Computed values

crystal; symmetry; system; method; remark; result; measured
Ga₂Pt₂MgBa; C2/m; -; vdW-DF-C09; -; density of states within about 0.4 eV of the Fermi level 0.442 states/eV per atom; -
NiCr2TiO6; R3; Nb substituting for Ti, 1 in 4; r2SCAN+rVV10; -; substitution energy 2.43 eV; -
BeZn3Se3S; R3m; -; GLLB-SC; -; hole mass (harmonic mean over directions) 0.381 m_e; -
ZnHgCd₄Te₆; Cm; neutral Zn-on-Cd antisite (Zn_Cd) (site 2 of 4), 36-atom supercell, elemental reference states; SCAN+rVV10; doubtful: it includes the strain energy of another functional's geometry; defect formation energy 0.19 eV; -
GaS; R-3m; Li substituting for Ga, 1 in 14; HSE06; -; "calculated widest gap near the Fermi level 1.662 eV; calculated gap between filled and empty levels 1.662 eV"; GaS (3-layer polytype, R-3m): band gap 2.55 eV (film, room-temperature photoluminescence)
Al₄ZnCu₃La₂; P4̄m2; neutral Al-on-La antisite (Al_La), 30-atom supercell, elemental reference states; r2SCAN; -; defect formation energy 3.27 eV; -
CaSr₆Ba₂(001) slab; C2/m; film thickness 11.9 Å; HSEsol; -; calculated band gap 0.00 eV; -
Mg2ZnO3; P42/mmc; Li substituting for Zn, 1 in 4; PBEsol; -; "net spin moment of the cell 1 μB; largest spin moment on one atom 0.121 μB"; -